First-principles data

Calculations on Ir4CoAl5 (P4/mmm) with mBEEF (remark: doubtful: it includes the strain energy of another functional's geometry) yield a ΔH_f of -1.0 eV per atom.
Calculations on brownmillerite barium indate (biaxial ε_∥ = +1%, (001) plane) with B1WC yield a computed band gap E_g of 2.0 eV. Experiment gives Ba2In2O5 (Ima2) an optical gap of 2.94 eV (at an unstated temperature, by diffuse reflectance spectroscopy, on a polycrystal).